| crystal | symmetry | case | functional | result | measured |
|---|---|---|---|---|---|
| Cu3TaTe3S | R3m, rhombohedral | temperature: 300 | r²SCAN+rVV10 | max. principal κ_L (300 K, BTE, r2SCAN) 5.16 W m⁻¹ K⁻¹; mean κ_lat at 300 K with no phonon–isotope scattering (r2SCAN phonon BTE) 5.23 W m⁻¹ K⁻¹; four-phonon scattering rate of heat-carrying phonons normalized to their total rate at 300 K (Boltzmann equation, r2SCAN functional) 8.7 %; phonon mean-free-path at a normalised accumulated thermal conductivity of 0.5 at 300 K (Peierls–Boltzmann equation, r²SCAN) 86.9 nm; κ_lat along the a axis at 300 K from the phonon Boltzmann equation in r2SCAN 5.16 W m⁻¹ K⁻¹; lattice thermal conductivity along the b axis at 300 K (BTE, r2SCAN) 5.16 W m⁻¹ K⁻¹ | - |
| zinc-blende GaP | F-43m | (110) surface | r2SCAN | ionization potential (IP) 5.54 eV | ionisation energy = 6.01 eV ((110) face) |